According to r2SCAN, Zr2FeCo in Fm-3m has a highest magnetic moment on any atom of 1.50 μ_B, a saturation magnetisation μ_0M_s of 0.23 T, an abs((N_↑ − N_↓)/(N_↑ + N_↓)) at E_F of 37 % and an energetic preference for ferromagnetism over the lowest-lying alternative ordering of 49 meV per magnetic atom. At the r2SCAN level, EuRh6Sb4 in P-6m2 (remark: the magnetic order is undecided) shows a highest magnetic moment on any atom of 6.78 μ_B, a saturation magnetisation μ_0M_s of 0.00 T, an abs((N_↑ − N_↓)/(N_↑ + N_↓)) at E_F of 0.0 % and an energetic preference for ferromagnetism over the lowest-lying alternative ordering of -3 meV per magnetic atom. At the r2SCAN+rVV10 level, Cd2Ir4B3 in P-3m1 (remark: the magnetic order is undecided) shows a highest magnetic moment on any atom of 0.14 μ_B, a saturation magnetisation μ_0M_s of 0.06 T, an abs((N_↑ − N_↓)/(N_↑ + N_↓)) at E_F of 14 % and an energetic preference for ferromagnetism over the lowest-lying alternative ordering of 3 meV per magnetic atom. At the r2SCAN+U level, CoKO2 in I-42d shows a highest magnetic moment on any atom of 2.73 μ_B, a saturation magnetisation μ_0M_s of 0.00 T and an energetic preference for ferromagnetism over the lowest-lying alternative ordering of -228 meV per magnetic atom. According to r2SCAN, NiHoTe2 in P-3m1 (remark: 4f moments left out; the magnetic order is undecided) has a highest magnetic moment on any atom of 0.46 μ_B, a saturation magnetisation μ_0M_s of 0.06 T, an abs((N_↑ − N_↓)/(N_↑ + N_↓)) at E_F of 12 % and an energetic preference for ferromagnetism over the lowest-lying alternative ordering of 1 meV per magnetic atom. According to r2SCAN, AlPtTi in P6_3/mmc has a highest magnetic moment on any atom of 0.40 μ_B, a saturation magnetisation μ_0M_s of 0.00 T, an abs((N_↑ − N_↓)/(N_↑ + N_↓)) at E_F of 0.0 % and an energetic preference for ferromagnetism over the lowest-lying alternative ordering of -5 meV per magnetic atom. At the r2SCAN+rVV10 level, CoBaN in Cmcm shows a highest magnetic moment on any atom of 1.52 μ_B, a saturation magnetisation μ_0M_s of 0.00 T, an abs((N_↑ − N_↓)/(N_↑ + N_↓)) at E_F of 0.0 % and an energetic preference for ferromagnetism over the lowest-lying alternative ordering of -5 meV per magnetic atom. At the r2SCAN level, ZrNi2P2 in P-3m1 (remark: the magnetic order is undecided) shows a highest magnetic moment on any atom of 0.12 μ_B, a saturation magnetisation μ_0M_s of 0.05 T, an abs((N_↑ − N_↓)/(N_↑ + N_↓)) at E_F of 10 % and an energetic preference for ferromagnetism over the lowest-lying alternative ordering of 1 meV per magnetic atom. According to r2SCAN, UYSi in P4/nmm has a highest magnetic moment on any atom of 1.85 μ_B, a saturation magnetisation μ_0M_s of 0.12 T, an abs((N_↑ − N_↓)/(N_↑ + N_↓)) at E_F of 3 % and an energetic preference for ferromagnetism over the lowest-lying alternative ordering of -39.5 meV per magnetic atom. According to r2SCAN, Rh2EuAs2 in I4/mmm has a highest magnetic moment on any atom of 6.87 μ_B, a saturation magnetisation μ_0M_s of 0.00 T, an abs((N_↑ − N_↓)/(N_↑ + N_↓)) at E_F of 0.0 % and an energetic preference for ferromagnetism over the lowest-lying alternative ordering of -24 meV per magnetic atom. According to r2SCAN, NiRh2Ge in Fm-3m has a highest magnetic moment on any atom of 0.83 μ_B, a saturation magnetisation μ_0M_s of 0.28 T, an abs((N_↑ − N_↓)/(N_↑ + N_↓)) at E_F of 85 % and an energetic preference for ferromagnetism over the lowest-lying alternative ordering of 16 meV per magnetic atom. When NiRh2Ge (Fm-3m) is measured, the saturation moment per atom is 0.1425 μB (4.2 K, magnetization). According to r2SCAN, MnNi6Al in Fm-3m has a highest magnetic moment on any atom of 3.48 μ_B, a saturation magnetisation μ_0M_s of 0.82 T and an abs((N_↑ − N_↓)/(N_↑ + N_↓)) at E_F of 22 %. In the lab, Mn0.5Al0.5Ni3 (alloy, Pm-3m) shows a saturation moment per atom of 0.465 μB (Spontaneous magnetisation extrapolated to 0 K). According to r2SCAN, BiPtSrBa in F-43m (remark: the magnetic order is undecided) has a highest magnetic moment on any atom of 0.11 μ_B, a saturation magnetisation μ_0M_s of 0.02 T, an abs((N_↑ − N_↓)/(N_↑ + N_↓)) at E_F of 28 % and an energetic preference for ferromagnetism over the lowest-lying alternative ordering of 2.1 meV per magnetic atom. At the r2SCAN+rVV10 level, Ca2NiPd in Fm-3m shows a highest magnetic moment on any atom of 0.41 μ_B, a saturation magnetisation μ_0M_s of 0.00 T, an abs((N_↑ − N_↓)/(N_↑ + N_↓)) at E_F of 0.0 % and an energetic preference for ferromagnetism over the lowest-lying alternative ordering of -6 meV per magnetic atom. At the r2SCAN level, Fe2La2Si2C in C2/m shows a highest magnetic moment on any atom of 1.68 μ_B, a saturation magnetisation μ_0M_s of 0.00 T, an abs((N_↑ − N_↓)/(N_↑ + N_↓)) at E_F of 0.0 % and an energetic preference for ferromagnetism over the lowest-lying alternative ordering of -81 meV per magnetic atom. According to r2SCAN, Y2Co2I in Cmmm has a highest magnetic moment on any atom of 1.59 μ_B, a saturation magnetisation μ_0M_s of 0.00 T, an abs((N_↑ − N_↓)/(N_↑ + N_↓)) at E_F of 0.0 % and an energetic preference for ferromagnetism over the lowest-lying alternative ordering of -44 meV per magnetic atom. At the r2SCAN level, Ni2MgSr2 in P4/mbm shows a highest magnetic moment on any atom of 0.31 μ_B, a saturation magnetisation μ_0M_s of 0.05 T, an abs((N_↑ − N_↓)/(N_↑ + N_↓)) at E_F of 10 % and an energetic preference for ferromagnetism over the lowest-lying alternative ordering of 5 meV per magnetic atom. At the r2SCAN level, CrV2B6 in P6/mmm (remark: the magnetic order is undecided) shows a highest magnetic moment on any atom of 1.80 μ_B, a saturation magnetisation μ_0M_s of 0.25 T, an abs((N_↑ − N_↓)/(N_↑ + N_↓)) at E_F of 11 % and an energetic preference for ferromagnetism over the lowest-lying alternative ordering of 3 meV per magnetic atom. According to r2SCAN, NiDy2BaO5 in Immm (remark: 4f moments left out) has a highest magnetic moment on any atom of 1.53 μ_B, a saturation magnetisation μ_0M_s of 0.00 T and an energetic preference for ferromagnetism over the lowest-lying alternative ordering of -88 meV per magnetic atom. According to r2SCAN+U, orthorhombic lithium manganese dioxide has a highest magnetic moment on any atom of 3.27 μ_B, a saturation magnetisation μ_0M_s of 0.00 T and an energetic preference for ferromagnetism over the lowest-lying alternative ordering of -93 meV per magnetic atom. As measured, it has an ordered moment of 3.69 μB (for Mn, at 11 K, by neutron diffraction, on a powder). At the r2SCAN level, GdHI in P-6m2 shows a highest magnetic moment on any atom of 7.04 μ_B, a saturation magnetisation μ_0M_s of 1.39 T, an abs((N_↑ − N_↓)/(N_↑ + N_↓)) at E_F of 26 % and an energetic preference for ferromagnetism over the lowest-lying alternative ordering of 20 meV per magnetic atom. At the r2SCAN+rVV10 level, MgYb2Si2 in P4/mbm shows a highest magnetic moment on any atom of 0.33 μ_B, a saturation magnetisation μ_0M_s of 0.00 T, an abs((N_↑ − N_↓)/(N_↑ + N_↓)) at E_F of 0.0 % and an energetic preference for ferromagnetism over the lowest-lying alternative ordering of -5 meV per magnetic atom. At the r2SCAN level, Eu2LaO4Br in R-3m shows a highest magnetic moment on any atom of 5.90 μ_B, a saturation magnetisation μ_0M_s of 0.96 T and an energetic preference for ferromagnetism over the lowest-lying alternative ordering of 1.6 meV per magnetic atom. According to r2SCAN, Rh3AcB in Pm-3m (remark: the magnetic order is undecided) has a highest magnetic moment on any atom of 0.22 μ_B, a saturation magnetisation μ_0M_s of 0.09 T, an abs((N_↑ − N_↓)/(N_↑ + N_↓)) at E_F of 50 % and an energetic preference for ferromagnetism over the lowest-lying alternative ordering of 3 meV per magnetic atom.